DFT results

osmium diantimonide in Pnnm, No. 58, (100)-oriented surface, t_film = 11.9 Å; r²SCAN; theoretical band gap 0.00 eV [experiment: bulk OsSb2 (Pnnm): band gap = 0.21 eV (powder, 298 K, diffuse reflectance)]